First-principles data

Ge2V2Te5 (P3m1) by rVV10 → density 5.922 g/cm³, mean distance to the nearest neighbour 2.808 Å, lattice constant a 4.054 Å, lattice constant c 34.87 Å
orthorhombic Ta$_2$SiS (Amm2, #38) by DFT-PBEsol → density 10.81 g/cm³, mean distance to the nearest neighbour 2.437 Å, lattice constant a 6.080 Å, lattice constant b 13.10 Å, lattice constant c 4.884 Å
GePb4C (P3m1) by DFT-r2SCAN → density 9.190 g/cm³, mean distance to the nearest neighbour 2.623 Å, lattice constant a 3.630 Å, lattice constant c 14.46 Å, mean distance from the Pb site to its 4 nearest neighbours 3.135 Å
AgZnAs (F-43m) by DFT-PBEsol → density 7.247 g/cm³, mean distance to the nearest neighbour 2.643 Å, lattice constant a 6.104 Å, mean distance from the Ag site to its 4 nearest neighbours 2.643 Å; vs measured: a = 5.912 Å (cubic fluorite-like)
cubic GaNi$_2$Cu (Fm$\bar{3}$m, #225) by DFT-PBEsol → density 9.177 g/cm³, mean distance to the nearest neighbour 2.451 Å, lattice constant a 5.661 Å, mean distance from the Ga site to its 8 nearest neighbours 2.451 Å
rutile titania by DFT (LDA) → density 4.396 g/cm³, mean distance to the nearest neighbour 1.928 Å, lattice constant a 4.548 Å, lattice constant c 2.917 Å, shortest distance from Ti to another atom 1.928 Å; vs measured: density 4.3 g/cm³ (rutile, specific gravity), a = 4.594, c = 2.959 Å (rutile)
hexagonal HgBe$_2$S$_3$ (P6$_3$mc, #186) by DFT-PBE → density 4.844 g/cm³, mean distance to the nearest neighbour 2.164 Å, lattice constant a 3.646 Å, lattice constant c 18.75 Å, mean distance from the Be site to its 4 nearest neighbours 2.174 Å
rhombohedral La$_2$GeBr$_2$ (R$\bar{3}$m, #166) by r2SCAN+D3(BJ) → density 5.065 g/cm³, mean distance to the nearest neighbour 3.074 Å, lattice constant a 4.405 Å, lattice constant c 29.87 Å, mean distance from the Br site to its 3 nearest neighbours 3.095 Å
tetragonal W$_2$F$_5$ (P4/mmm, #123) by DFT-PBEsol → density 6.224 g/cm³, mean distance to the nearest neighbour 1.970 Å, lattice constant a 5.630 Å, lattice constant c 3.895 Å, mean distance from the W site to its first shell of neighbours 1.982 Å
hexagonal Al$_4$N$_3$P (P$\bar{6}$m2, #187) by r2SCAN+D3(BJ) → density 2.088 g/cm³, mean distance to the nearest neighbour 1.941 Å, lattice constant a 3.361 Å, lattice constant c 14.70 Å, mean distance from the Al site to its 3 nearest neighbours 1.941 Å
hexagonal ZnSe (zinc(II) selenide) (P6$_3$mc, #186) by DFT-PBE → density 5.069 g/cm³, mean distance to the nearest neighbour 2.485 Å, lattice constant a 4.057 Å, lattice constant c 26.54 Å, mean distance from the Se site to its 4 nearest neighbours 2.486 Å; vs measured: ZnSe (F-43m): density 5.26 g/cm³ (theoretical density)
tetragonal ordered CdSe$_{0.8}$Te$_{0.2}$ (I$\bar{4}$m2, #119) by DFT-PBE → density 5.380 g/cm³, mean distance to the nearest neighbour 2.709 Å, lattice constant a 4.452 Å, lattice constant c 31.31 Å, mean distance from the Cd site to its 4 nearest neighbours 2.723 Å
InGa3N4 (P3m1) by DFT-r2SCAN → density 6.340 g/cm³, mean distance to the nearest neighbour 1.975 Å, lattice constant a 3.272 Å, lattice constant c 21.47 Å, mean distance from the N site to its 4 nearest neighbours 2.009 Å
hexagonal Ni$_7$Al$_2$Sn$_2$ (P$\bar{6}$m2, #187) by DFT-PBE → density 7.766 g/cm³, mean distance to the nearest neighbour 2.425 Å, lattice constant a 4.166 Å, lattice constant c 9.988 Å, mean distance from the Sn site to its 10 nearest neighbours 2.639 Å
B2 ZnAu (Pm$\bar{3}$m, #221) by DFT-PBEsol → density 14.15 g/cm³, mean distance to the nearest neighbour 2.714 Å, lattice constant a 3.134 Å, mean distance from the Zn site to its 8 nearest neighbours 2.714 Å; vs measured: a = 3.152 Å (CsCl type (B2))
TaSnS3Se (P3m1) by PBE+D3(BJ) → density 6.266 g/cm³, mean distance to the nearest neighbour 2.558 Å, lattice constant a 3.469 Å, lattice constant c 12.07 Å, mean distance from the Sn site to its 6 nearest neighbours 2.582 Å
rhombohedral Cs$_2$ZnSeSO$_6$ (R$\bar{3}$m, #166), R-3m order with 100% unlike pairs by DFT-PBEsol → density 4.821 g/cm³, mean distance to the nearest neighbour 1.942 Å, lattice constant a 5.534 Å, lattice constant c 41.94 Å
Ni2In-type dicobalt germanide by DFT-PBE → density 9.120 g/cm³, mean distance to the nearest neighbour 2.374 Å, lattice constant a 4.000 Å, lattice constant c 5.006 Å, mean distance from the Co site to its first shell of neighbours 2.569 Å; vs measured: density 8.91 g/cm³ (hexagonal), a = 3.917, c = 5.045 Å (NiAs type)
hexagonal TaCrAlC (P6$_3$mc, #186) by DFT-PBE → density 8.757 g/cm³, mean distance to the nearest neighbour 2.204 Å, lattice constant a 3.001 Å, lattice constant c 13.22 Å, mean distance from the Ta site to its 3 nearest neighbours 2.176 Å
orthorhombic LiAuS$_2$ (Pnnm, #58) by DFT-PBEsol → density 5.898 g/cm³, mean distance to the nearest neighbour 2.453 Å, lattice constant a 6.161 Å, lattice constant b 6.943 Å, lattice constant c 3.528 Å
PdO2 (I41/amd) by DFT-PBE → density 5.943 g/cm³, mean distance to the nearest neighbour 1.987 Å, lattice constant a 3.979 Å, lattice constant c 9.769 Å, shortest distance from Pd to another atom 1.987 Å; vs measured: PdO2 (rutile, P42/mnm): density 7.44 g/cm³ (powder, pycnometric)
trigonal HgCd$_3$S$_3$Se (P3m1, #156) by DFT-PBE → density 5.453 g/cm³, mean distance to the nearest neighbour 2.586 Å, lattice constant a 4.250 Å, lattice constant c 13.88 Å, mean distance from the Cd site to its 4 nearest neighbours 2.605 Å
cubic LaFeO$_3$ (lanthanum orthoferrite) (Pm$\bar{3}$m, #221) by DFT-PBEsol → density 7.304 g/cm³, mean distance to the nearest neighbour 2.061 Å, lattice constant a 3.807 Å, mean distance from the La site to its 12 nearest neighbours 2.692 Å; vs measured: LaFeO3 (perovskite, Pnma): density 6.631 g/cm³ (from unit-cell volume)
trigonal HfWCN (P3m1, #156) by DFT-PBEsol → density 14.66 g/cm³, mean distance to the nearest neighbour 2.203 Å, lattice constant a 2.970 Å, lattice constant c 5.760 Å, mean distance from the W site to its 6 nearest neighbours 2.174 Å
cubic Ti (titanium) (Fm$\bar{3}$m, #225) by DFT-PBEsol → density 4.762 g/cm³, mean distance to the nearest neighbour 2.869 Å, lattice constant a 4.057 Å, shortest distance from Ti to another atom 2.869 Å; vs measured: Ti (fcc, Fm-3m): a = 4.02 Å (film, nanostructure, nanocrystalline, initial growth stage, ion-beam sputtered); Ti (α (hcp), P63/mmc): density 4.54 g/cm³ (293 K)
tetragonal Hf$_2$SiC (P4/mmm, #123) by DFT-PBE → density 10.37 g/cm³, mean distance to the nearest neighbour 2.508 Å, lattice constant a 3.547 Å, lattice constant c 5.056 Å, mean distance from the Hf site to its 6 nearest neighbours 2.515 Å
monoclinic TiSi$_3$O$_8$ (C2, #5) by DFT-PBEsol → density 2.087 g/cm³, mean distance to the nearest neighbour 1.637 Å, lattice constant a 7.377 Å, lattice constant b 7.575 Å, lattice constant c 7.407 Å, β of the conventional cell 90.00 °
rhombohedral Al$_4$Ga$_3$P$_5$As$_2$ (R3m, #160) by DFT-PBEsol → density 3.509 g/cm³, mean distance to the nearest neighbour 2.379 Å, lattice constant a 3.904 Å, lattice constant c 66.89 Å, mean distance from the Al site to its 4 nearest neighbours 2.379 Å
half-Heusler TaFeSb (F$\bar{4}$3m, #216), +1% biaxial strain in the (001) plane by DFT-PBEsol → density 11.51 g/cm³, mean distance to the nearest neighbour 2.561 Å, shortest distance from Ta to its first shell of neighbours 2.561 Å, longest distance from Ta to its first shell of neighbours 2.561 Å, strain normal to the (001) plane -0.603 %
orthorhombic InAlNSb (Pmm2, #25) by DFT-PBE → density 5.430 g/cm³, mean distance to the nearest neighbour 2.208 Å, lattice constant a 3.293 Å, lattice constant b 4.326 Å, lattice constant c 5.958 Å, mean distance from the N site to its 4 nearest neighbours 2.116 Å
MnCoS2 (R-3m) by DFT-PBEsol → density 5.479 g/cm³, mean distance to the nearest neighbour 2.347 Å, lattice constant a 3.421 Å, lattice constant c 15.97 Å, mean distance from the Mn site to its 6 nearest neighbours 2.459 Å
hcp aluminum (P6$_3$/mmc, #194) by DFT-PBEsol → density 2.748 g/cm³, mean distance to the nearest neighbour 2.839 Å, lattice constant a 2.839 Å, lattice constant c 4.671 Å, mean distance from the Al site to its 12 nearest neighbours 2.846 Å; vs measured: Al (Fm-3m): density 2.7 g/cm³ (cast)